crystal, space group, system, functional, result, experiment
manganese titanium fluoride MnTiF6, R-3, -, r2SCAN+U, cell volume per atom 14.0 Å³ per atom, -
francium sodium manganese oxide Fr2NaMnO4, P21/m, -, r2SCAN+U, heat of formation -1.77 eV per atom, -
ThMnCN, Pnma, -, r2SCAN+rVV10, crystallographic density Dx 9.83 g/cm³; decomposition energy ΔEd (compound minus competing phases) 112 meV/atom; E_coh per atom 6.41 eV per atom, -
technetium bromide TcBr3, Fddd, -, r2SCAN+rVV10, cell volume per atom 26.1 Å³ per atom, "TcBr3 (Pmmn): volume 26.39 Å³/atom (149 K, diffraction)"
CsSiIO6, P312, -, r2SCAN+rVV10, heat of formation -1.54 eV per atom, -
Gd-Co-Ru-Ga compound Gd2Co2Ru3Ga9, I4/mmm, -, r2SCAN meta-GGA, highest magnetic moment on any atom 7.10 Bohr magnetons; magnetization 0.00 T; magnitude of the spin polarisation P at the Fermi energy 0.0 %; energy gain of the FM state over the most stable alternative spin configuration -4 meV per magnetic atom, -
nickel palladium oxide NiPdO2, R-3m, -, r2SCAN meta-GGA, heat of formation -0.90 eV per atom, -
RhSCl, P-3m1, -, r2SCAN+D4, crystallographic density Dx 5.02 g/cm³, -
rubidium sodium lead fluoride RbNaPbF6, P312, -, r2SCAN meta-GGA, "highest piezoelectric coupling k² for thickness-shear vibration 1.1 %; largest transverse piezoelectric stress coefficient e31,f of a film clamped in plane 0.13 C/m²; max. harvester FoM e31,f²/ε 0.4 GPa", -
Hf2Ti3SiAs2, Cmcm, -, r2SCAN meta-GGA, cell volume per atom 16.6 Å³ per atom, -
Cr2Co4GeSi, P4/mmm, -, DFT (PBE), net magnetic moment μ 1.00 μ_B/atom, -
Na-In compound Na2In3, P4/m, -, r2SCAN meta-GGA, crystallographic density Dx 5.05 g/cm³; decomposition energy ΔEd (compound minus competing phases) 80 meV/atom; E_coh per atom 2.03 eV per atom; DOS at EF 0.43 per eV per atom, -
LiGe3SbTe5, R3m, -, r2SCAN+rVV10, bulk modulus 38 GPa, -
BaGeH3, C2, -, HSE06 hybrid DFT, cell volume per atom 17.8 Å³ per atom, -
palladium mercury antimonide Pd2HgSb2, P21/m, no spin, r2SCAN+rVV10, shear modulus μ 19.6 GPa; Young's modulus E 54.4 GPa, -
erbium nickel germanide ErNiGe, Pnma, -, DFT (PBE), cell volume per atom 17.5 Å³ per atom, -